Computed values

HfTiSnSe2S4 (space group Cm); r2SCAN+D3(BJ); mean atomic volume 23 Å3/atom
Ti2CrAg (space group #123), Fe(Cr), dopant: Fe, 12.5%; r²SCAN; N(E) within ~0.4 eV of E_F 0.881 states/eV per atom
ZnAlGaSiAs4 (space group I-4); DD-RSH-CAM; calculated energy band gap 1.9 eV
ordered CuGa0.5Al0.5O2 (space group #44), Hg(Cu) (site 2 of 3), 1 in every 8 substituted; GGA-PBEsol; calculated widest DOS gap near the Fermi level E_F 0.654 eV; calculated energy of the lowest unoccupied state relative to the highest occupied state 0.000 eV [experimental value: undoped CuGa0.5Al0.5O2 (alloy, R-3m): band gap = 2.84 eV (optical absorption)]
Zr6Sn2O (space group #128); r²SCAN; lattice constant a 6.142 Å; c-axis lattice parameter 9.571 Å
ordered Rb0.5K0.5AgTe (space group #164), Pb(Ag), 1 in every 8 substituted; AM05 (remark: doubtful: the moment doesn't fit the electron count, so bands are partly filled on this k-mesh); total magnetic moment per cell 0.889 μB; maximum atom-resolved spin moment 0.494 μB
HfIr3B4 (space group P63/m), neutral B-on-Ir antisite, 32-atom cell, from the pure elements; MS1 (remark: doubtful: it includes the strain energy of another functional's geometry); formation enthalpy 2.8 eV
(0001)-oriented NiGeO3 surface (space group #148), d_slab = 9.1 Å; r²SCAN; maximum atom-resolved spin moment 1.678 μB
Al4Zr2C5 (space group #166), Bi(Zr), 1 in every 6 substituted; HSE (remark: doubtful: it includes the strain energy of another functional's geometry); substitutional energy 7.6 eV
Ta2N (space group P-31m), Bi substituting for Ta, 1 in 18; HSE; N(E) within ~0.4 eV of E_F 0.311 states/eV per atom
(110)-oriented Rh2CuAl surface (space group #225), d_slab = 10.4 Å; WC (remark: doubtful); N(E) within ~0.2 eV of E_F 0.958 states/eV per atom
PtCoO2 (space group R-3m), Te substituting for Co, 1 in 7; rev-vdW-DF2; N(E) within ~0.4 eV of E_F 0.497 states/eV per atom